First-principles data

compound & space group & system & measured & theory & remark & result \\
\hline
GaTe & - & sheet, ε$_{biax}$ = +2% in plane & - & LDA & - & EA 4.2 eV \\
SnSi3Ge4 & Cm & Cm order with 38% unlike pairs & - & GFN1-xTB (tight binding) & - & energy measured from that of the Cm ordering with an unlike-pair fraction of 33% -3.491 meV per atom \\
monoclinic AgAuPdSn & Pm, no. 6 & - & - & PET-OMat-S (machine-learned potential) & - & polycrystalline shear modulus in the Voigt-Reuss-Hill approximation 19.30 GPa; VRH Young's modulus 54.29 GPa; VRH Poisson's ratio 0.406; aggregate compressional wave velocity V$_P$ 3.197 km/s; transverse acoustic velocity v$_T$ in polycrystalline form 1.270 km/s; θ$_D$^el 162.3 K \\
monoclinic HfPt$_2$NiSi$_4$ & Pm, no. 6 & - & - & PET-OMat-S (machine-learned potential) & - & polycrystalline shear modulus in the Voigt-Reuss-Hill approximation 34.48 GPa; VRH Young's modulus 95.67 GPa; VRH Poisson's ratio 0.387; aggregate compressional wave velocity V$_P$ 4.352 km/s; transverse acoustic velocity v$_T$ in polycrystalline form 1.866 km/s; θ$_D$^el 251.7 K \\
trigonal ordered AlSe$_{0.75}$S$_{0.25}$ & P3m1, no. 156 & - & - & GW (G0W0@PBE) & - & calculated energy band gap 2.1 eV \\
trigonal MoReS$_3$Se & P3m1, no. 156 & +2.4% biaxial strain parallel to (0001) & - & PBE+D3(BJ) & - & largest local spin magnetic moment μ$_{spin}$ 0.423 Bohr magnetons; strain energy 9.003 meV per atom; average in-plane stress (tensile positive) 3.287 GPa \\
trigonal SnReS$_4$ & P3m1, no. 156 & - & - & rev-vdW-DF2 & - & D$_{calc}$ 5.835 g/cm3; mean nearest-neighbour distance 2.491 Å; lattice parameter along the a axis 3.526 Å; lattice constant c 11.45 Å; Re-site bond length averaged over the 6 nearest neighbours 2.432 Å \\
CsRbSnI6 & F-43m & - & - & PBE & - & compression modulus 8 GPa \\
Ti4NbN5 & R-3m & +0.8% uniaxial strain along [0001] & - & GFN1-xTB (tight binding) & - & mean atomic volume 9 A^3/atom \\
cubic KNbO$_3$ & Pm-3m, no. 221 & - & - & GW (G0W0@PBE) & - & calculated direct band gap 3.299 eV \\
tetragonal ordered Cd$_{0.2}$Zn$_{0.8}$Te & I-4m2, no. 119 & - & - & MACE-MPA-0 (machine-learned potential) & - & E$_f$ -0.5 eV/atom \\
beta-quartz SiO$_2$ & - & - & volume = 13.23 Å³/atom (diffraction) & non-SCC DFTB (tight binding) & - & mean atomic volume 13 A^3/atom \\
orthorhombic YSc$_3$InN$_5$ & Imm2, no. 44 & - & - & PBEsol & - & calculated direct band gap 0.596 eV \\
monoclinic Sr$_2$MgB$_2$S$_6$ & C2/m, no. 12 & - & - & PBEsol & - & average electron effective mass 0.80 m0 \\
trigonal InAl$_2$Sb$_3$ & P3m1, no. 156 & pressurized to 1.5 GPa & - & PBEsol+SOC & - & hole effective mass (harmonic mean over directions) 0.094 m0 \\
hexagonal AlN & P6$_3$/mmc, no. 194 & optimized from the NiAs prototype & AlN (P63mc): shear modulus = 137 GPa (ceramic, 298 K, hot-pressed), Young's modulus = 340 GPa (ceramic, 98% AlN), longitudinal speed of sound = 10400 m/s (single crystal, thickness extensional mode); AlN (wurtzite, P63mc): Poisson's ratio = 0.239 & r²SCAN & - & polycrystalline shear modulus in the Voigt-Reuss-Hill approximation 194.5 GPa; VRH Young's modulus 467.7 GPa; total energy per atom referenced to the zinc-blende (B3) structure 330.9 meV per atom; VRH Poisson's ratio 0.202; aggregate compressional wave velocity V$_P$ 11.38 km/s \\
AgH4YO4 & P2/m & - & - & PBE+D3(BJ) & - & Y-site bond length averaged over the 6 nearest neighbours 2.269 Å \\
cubic Laves phase Au$_2$Pb & - & - & - & PET-OMat-S (machine-learned potential) & - & polycrystalline shear modulus in the Voigt-Reuss-Hill approximation 7.22 GPa; VRH Young's modulus 21.08 GPa; c$_{11}$ 89.72 GPa; c$_{12}$ 83.10 GPa; c$_{44}$ 12.09 GPa \\
tetragonal NbVZn$_6$ & P4/mmm, no. 123 & biaxially strained by +3% in the (001) plane, cell otherwise fixed & - & PBE & - & mean density of states in a window of roughly ±0.2 eV centred on E$_F$ 0.482 states/eV per atom; strain energy 18.93 meV per atom; average in-plane stress (tensile positive) 7.028 GPa \\
rock-salt HfN & - & - & volume = 11.53 Å³/atom (diffraction) & optB88-vdW & - & mean atomic volume 12 A^3/atom \\
hexagonal ordered Mo$_{0.5}$W$_{0.5}$STe & P-6m2, no. 187 & biaxially strained by +1.5% in the (0001) plane, cell otherwise fixed & - & MACE-MPA-0+D3(BJ) (machine-learned potential) & - & strain energy 4.983 meV per atom; average in-plane stress (tensile positive) 2.502 GPa \\
monoclinic ordered CuGaS$_{1.5}$Se$_{0.5}$ & Pc, no. 7 & - & CuGaS1.5Se0.5 (alloy, I-42d): optical gap = 2.14 eV (absorption) & HSEsol & - & calculated energy band gap 1.9 eV \\
monoclinic Mn$_2$Cu$_3$ & C2/m, no. 12 & +3% biaxial strain parallel to (001) & - & PBEsol & - & lattice parameter along the a axis 8.778 Å; b 2.687 Å; lattice constant c 6.292 Å; D$_{calc}$ 8.182 g/cm3; mean nearest-neighbour distance 2.510 Å; d$_{min}$(Cu–first shell) 2.494 Å \\
trigonal ordered AsTeCl$_{0.5}$I$_{0.5}$ & P3m1, no. 156 & - & - & GW (G0W0@PBEsol) & - & calculated energy band gap 1.0 eV \\
Mg2ZnO3 & P-3m1 & +3% biaxial strain in the (0001) plane, other dimensions held & - & PBEsol & without LO-TO splitting & highest optical phonon frequency at Γ 573 cm⁻¹ \\
Ru5Ir3Ag2 & Cmmm & - & - & RPBE & - & mean density of states in a window of roughly ±0.2 eV centred on E$_F$ 1.260 states/eV per atom; spin polarization near E$_F$ -0.52 %; largest local spin magnetic moment μ$_{spin}$ 0.645 Bohr magnetons \\
tetragonal BaPbSn$_2$O$_6$ & I-42m, no. 121 & +3% biaxial strain parallel to (001) & - & PBE & doubtful & hole effective mass (harmonic mean over directions) 1.554 m0 \\
rutile TiO$_2$ & P4$_2$/mnm, no. 136 & +1.5% biaxial strain parallel to (100) & - & GFN1-xTB (tight binding) & - & lowest zone-center optical phonon frequency (negative if imaginary) -197.9 cm⁻¹ \\
tetragonal ordered Na$_{0.5}$Li$_{0.5}$H & P4/mmm, no. 123 & +2% biaxial strain parallel to (001) & - & PBE & - & mean atomic volume 12 A^3/atom \\
cubic K$_2$AuSbCl$_6$ & Fm-3m, no. 225 & - & - & PET-OMat-S (machine-learned potential) & - & mean atomic volume 30 A^3/atom \\
tetragonal ordered In$_{0.5}$Al$_{0.5}$Sb & P-4m2, no. 115 & - & - & r²SCAN & - & aggregate compressional wave velocity V$_P$ 4.142 km/s; transverse acoustic velocity v$_T$ in polycrystalline form 2.336 km/s; θ$_D$^el 243.1 K \\
orthorhombic Mg$_3$PAs & Cmme, no. 67 & +2.4% strain applied along the [001] axis & - & PBEsol & - & mean atomic volume 23 A^3/atom \\